{"compound": "FNSr2", "space_group": "R-3m, rhombohedral", "method": "DFT (PBE)", "remark": "without LO-TO splitting", "maximum zone-center phonon frequency (no LO-TO splitting) [cm^-1]": 414}
{"compound": "H2LiN", "space_group": "Fddd, orthorhombic", "method": "HSE06@PBE", "calculated minimum direct band gap [eV]": 4.962}
{"compound": "ordered Ge0.75Sn0.25", "space_group": "P2/m, monoclinic", "method": "DFT (PBE)", "mean bond length between the Sn site and its 4 nearest neighbours [Å]": 2.686}
{"compound": "Be3O4Zn", "space_group": "Amm2, orthorhombic", "system": "+1.5% strain applied along the [010] axis", "method": "DFT (PBE)", "CBM effective mass [m₀]": 0.46}
{"compound": "C4HfSi3", "space_group": "P3m1, trigonal", "system": "pressurized to 10 GPa", "method": "DFT (PBE)", "hole eff. mass (directional harmonic avg.) [m₀]": 2.447}
{"compound": "ordered Zr0.75Hf0.25O2", "space_group": "P-4m2, tetragonal", "method": "GW (G₀W₀@PBE)", "calculated Eg [eV]": 5.7}
{"compound": "hexagonal CdSe", "system": "-2% strain applied along the [0001] axis", "method": "PET-OMat-S (machine-learned potential)", "remark": "without LO-TO splitting", "maximum zone-center phonon frequency (no LO-TO splitting) [cm^-1]": 179}
{"compound": "Co3GePd3Si2", "space_group": "P-6, hexagonal", "method": "MACE-MPA-0 (machine-learned potential)", "elastic stiffness constant C44 [GPa]": 91.41, "Poisson's ratio νH in the Hill approximation": 0.325, "longitudinal wave velocity of the polycrystalline aggregate [km/s]": 5.484, "polycrystalline transverse sound velocity [km/s]": 2.791, "ΘD (elastic) [K]": 396.7}
{"compound": "CuIn5Te8", "space_group": "C2", "method": "DFT (PBEsol)", "average volume per atom [Å³ per atom]": 33}
{"compound": "HfO8SiZn4", "space_group": "I-4, tetragonal", "method": "HSE06@PBE", "calculated minimum direct band gap [eV]": 4.357}
{"compound": "A15 IrTi3", "system": "-0.8% strain applied along the [111] axis", "method": "PET-MAD-S 1.6 (machine-learned potential)", "total energy per atom referenced to zero strain [meV/atom]": 0.434, "uniaxial stress (+ tensile, − compressive) [GPa]": -1.052}
{"compound": "AlBi3Sc2", "space_group": "P-6m2, hexagonal", "system": "lattice parameters set to Sc2AlSb3 values", "method": "vdW-DF-cx", "density of states N(E) averaged over approximately EF ± 0.2 eV [states/eV per atom]": 0.293}
{"compound": "Au3Cd", "space_group": "Pm-3m, cubic", "system": "pressurized to 12 GPa", "method": "AM05", "average volume per atom [Å³ per atom]": 16, "experimental value": "Au3Cd (P4/mmm) at ambient pressure: volume = 17.46 Å³/atom (diffraction)"}
{"compound": "As2SZr2", "space_group": "P63/mmc, hexagonal", "method": "PET-MAD-S 1.6 (machine-learned potential)", "remark": "without LO-TO splitting", "maximum zone-center phonon frequency (no LO-TO splitting) [cm^-1]": 272}
{"compound": "O2PbRb2", "space_group": "P212121, orthorhombic", "method": "MACE-MPA-0 (machine-learned potential)", "average volume per atom [Å³ per atom]": 26}
{"compound": "HfS4Sn", "system": "nanosheet, lattice parameters set to TiSnS4 values", "method": "r2SCAN meta-GGA", "EA [eV]": 6.1}
{"compound": "Co3Pd", "space_group": "C2/m", "method": "MACE-MPA-0 (machine-learned potential)", "remark": "without LO-TO splitting", "maximum zone-center phonon frequency (no LO-TO splitting) [cm^-1]": 236}
{"compound": "Mg2PI", "space_group": "P3m1", "method": "PET-MAD-S 1.6 (machine-learned potential)", "enthalpy of formation [eV/atom]": -1.0}
{"compound": "cubic ZrO2", "space_group": "Fm-3m", "method": "SevenNet-0 (machine-learned potential)", "average volume per atom [Å³ per atom]": 11, "experimental value": "volume = 10.99 Å³/atom (diffraction)"}
{"compound": "Cu2ZnPbS4", "space_group": "I-42m", "method": "r2SCAN+D3(BJ)", "remark": "doubtful: it includes the strain energy of another functional's geometry", "ΔE relative to I-4 [meV/atom]": 0.94}
{"compound": "Al3C5Zr3", "space_group": "P63/mmc, hexagonal", "method": "rSCAN", "remark": "doubtful: it includes the strain energy of another functional's geometry", "enthalpy of formation [eV/atom]": -0.8}
{"compound": "Cl5IK6", "space_group": "Cmmm, orthorhombic", "method": "DFT (PBEsol)", "CBM effective mass [m₀]": 0.42}
{"compound": "C3Si5", "space_group": "Cmm2, orthorhombic", "method": "SCAN", "enthalpy of formation [eV/atom]": 0.5}
{"compound": "Al4Se3S", "space_group": "P3m1", "method": "HSE06@PBE", "calculated Eg [eV]": 2.0}